Computed values

We ran PBEsol on a Ga<sub>Si</sub> center in PbSiGe<sub>2</sub> (No. 115) (25% Ga doping) and found that its lattice parameter along the a axis is 4.160 Å, its c-axis lattice parameter is 6.037 Å, its average distance from the impurity site to the 4 nearest atoms is 2.466 Å and its per-atom volume change ΔV/V<sub>0</sub> is 0.898 %. When a sheet of Ge2S3Se is calculated with PBEsol, the lattice parameter along the a axis is 3.439 Å, the b is 5.948 Å and the vertical distance between the top and bottom atoms is 2.927 Å. We ran PBEsol on a Sr<sub>Ba</sub> center in Ba<sub>2</sub>LaCu<sub>3</sub>O<sub>6</sub> (No. 123) (sublattice concentration 1/4) and found that its lattice parameter along the a axis is 3.878 Å, its c-axis lattice parameter is 11.86 Å, its average distance from the impurity site to the 8 nearest atoms is 2.752 Å and its per-atom volume change ΔV/V<sub>0</sub> is -1.597 %. We ran PBEsol on 2H-LiNbS<sub>2</sub> and found that its lattice parameter along the a axis is 3.330 Å, its c-axis lattice parameter is 12.85 Å, its mass per unit volume is 4.412 g/cm^3, its mean nearest-neighbour (NN) spacing is 2.491 Å and its shortest interatomic distance is 2.477 Å. In the lab, it shows a = 3.331, c = 12.9 Å (diffraction).